Simulation summary

Formula & Symmetry & System & Method & Remark & Result & experimental value \\
\hline
beta-selenium dioxide & Pmc2$_{1}$, orthorhombic & -1.6% biaxial strain in the (001) plane & PBE0 & - & calculated smallest direct gap 6.240 eV & - \\
FePtRhGe & F-43m, cubic & - & r2SCAN & - & magnetic moment 0.84 μB per atom & - \\
FrAu$_{3}$S$_{2}$ & P-3m1, trigonal & - & PBEsol & - & elastic Debye temperature 87.08 K & - \\
NbTiFe & Imma, orthorhombic & - & PBEsol & without LO-TO splitting & highest zone-center phonon 400 cm⁻¹ & - \\
K3Cu3As2 & R-3m & - & B3LYP & - & calculated band gap 2.59 eV & - \\
InGaAl2P4 & Cm & - & WC & - & formation energy -0.44 eV per atom & - \\
CuYSe$_{2}$ & P3m1, trigonal & - & PBEsol & - & lowest optical phonon at the zone centre (negative if imaginary) 40.08 cm⁻¹ & - \\
NiSnSeS$_{2}$ & C2/m, monoclinic & - & rVV10 & - & bulk modulus 30 GPa & - \\
BaSrTa2O6 & P4/mmm & +2.4% shear strain between [001] and [110] & vdW-DF2 & - & density of states within about 0.2 eV of the Fermi level 0.282 states/eV per atom; energy relative to the unstrained cell 1.548 meV/atom; shear stress 1.460 GPa & - \\
BaRhIrAl$_{2}$ & I-4m2, tetragonal & - & PET-OMat-S (machine-learned potential) & - & lowest optical phonon at the zone centre (negative if imaginary) 94.36 cm⁻¹ & - \\
VMnRu$_{2}$ & P4/mmm, tetragonal & - & optB86b-vdW & - & density of states within about 0.2 eV of the Fermi level 0.693 states/eV per atom; mean Fermi velocity 3.506 10⁵ m/s; spin polarisation near the Fermi level 18.46 %; largest spin moment on one atom 3.073 μB & - \\
In4GaN2Sb3 & R3m & - & r2SCAN & - & calculated band gap 0.00 eV & - \\
AgHgBiF6 & P3 & - & SevenNet-l3i5 (machine-learned potential) & - & elastic constant C44 14.69 GPa; Poisson's ratio (Hill average) 0.410; longitudinal speed of sound in a polycrystal 3.453 km/s; transverse speed of sound in a polycrystal 1.346 km/s; elastic Debye temperature 187.0 K & - \\
GaAlAsSb & Pmm2 & -2.4% biaxial strain in the (001) plane & LDA & doubtful: the gap is so narrow that the bands may be crossed or inverted & calculated smallest direct gap 0.352 eV & - \\
BaAuZn2Si & I4mm & - & vdW-DF3-opt2 & - & volume 21.2 Å³ per atom & - \\
Ti$_{8}$Fe$_{2}$ZnCd & I4/mmm, tetragonal & - & MS-PBEl & - & formation energy -0.20 eV per atom & - \\
Mg$_{2}$Zr$_{2}$Al & I4/mmm, tetragonal & - & MACE-MPA-0 (machine-learned potential) & - & formation energy -0.20 eV per atom & - \\
ruthenium tetroxide & I-42m, tetragonal & - & vdW-DF3-opt2 & - & volume 15.2 Å³ per atom & - \\
In$_{4}$PBi$_{2}$Sb & P-4m2, tetragonal & - & HSE06 & - & shear modulus (Hill average) 21.52 GPa; Young's modulus (Hill average) 55.53 GPa; elastic constant C11 77.02 GPa; elastic constant C12 21.52 GPa; elastic constant C13 33.85 GPa; elastic constant C33 64.25 GPa & - \\
BaAu2Si & Pmmn & - & HSE06 & - & lowest optical phonon at the zone centre (negative if imaginary) 16.01 cm⁻¹ & - \\
CoIrSi$_{4}$ & R-3m, rhombohedral & - & PBEsol & - & volume 13.8 Å³ per atom & - \\
PdFeOTe & P4/nmm, tetragonal & -1% uniaxial strain along [110] & PBEsol+SOC & - & magnetic moment 0.76 μB per atom & - \\
Sb$_{2}$Se$_{2}$Te & R-3m, rhombohedral & -1% uniaxial strain along [0001] & r2SCAN+D3(BJ) & - & energy relative to the unstrained cell 0.304 meV/atom; uniaxial stress, positive in tension -0.303 GPa & - \\
GaAlN$_{2}$ & Pmn2$_{1}$, orthorhombic & - & LDA & - & calculated smallest direct gap 3.082 eV & - \\
Cu$_{2}$CdSnS$_{2}$TeSe & P1, triclinic & - & PBEsol & - & shear modulus (Hill average) 22.40 GPa; Young's modulus (Hill average) 60.22 GPa; highest zone-centre vibration of the computed cell 311.2 cm⁻¹; energy of mixing from Cu2CdSnS2Se2 and Cu2CdSnS2Te2 in the C2 structure 5.634 meV/atom; Poisson's ratio (Hill average) 0.344; longitudinal speed of sound in a polycrystal 4.117 km/s & - \\
La$_{5}$Lu$_{3}$O$_{12}$ & Pm, monoclinic & - & r2SCAN & - & electron effective mass 0.82 electron masses & - \\
KLiMgTe$_{2}$ & I-4m2, tetragonal & - & PET-MAD-S 1.6+D3(BJ) (machine-learned potential) & - & formation energy -1.24 eV per atom & - \\
Ba$_{2}$Sr$_{2}$AsSbBr$_{2}$ & P2/m, monoclinic & - & r2SCAN+D4 & - & electron effective mass 0.44 electron masses & - \\
InGa$_{3}$P$_{2}$As$_{2}$ & Cm, monoclinic & - & PET-OMAD-S (machine-learned potential) & - & lowest optical phonon at the zone centre (negative if imaginary) 52.72 cm⁻¹ & - \\
HfAg$_{2}$Zn & Fm-3m, cubic & - & MS0 & - & volume 17.0 Å³ per atom & - \\
sodium chloride & - & +2.4% biaxial strain in the (110) plane, other dimensions held & HSE06 & - & calculated smallest direct gap 6.313 eV & unstrained NaCl (rock-salt, Fm-3m): band gap 8.5 eV (approximate) \\
NbPt2 & Immm & +0.8% biaxial strain in the (001) plane & r2SCAN & - & lattice constant a 2.829 Å; lattice constant b 4.002 Å; lattice constant c 8.466 Å; density 16.74 g/cm³; mean distance to the nearest neighbour 2.800 Å; shortest distance from Nb to its first shell of neighbours 2.820 Å & NbPt2 (Immm): a = 2.801, b = 3.951, c = 8.459 Å (diffraction, on the paper's own axes) \\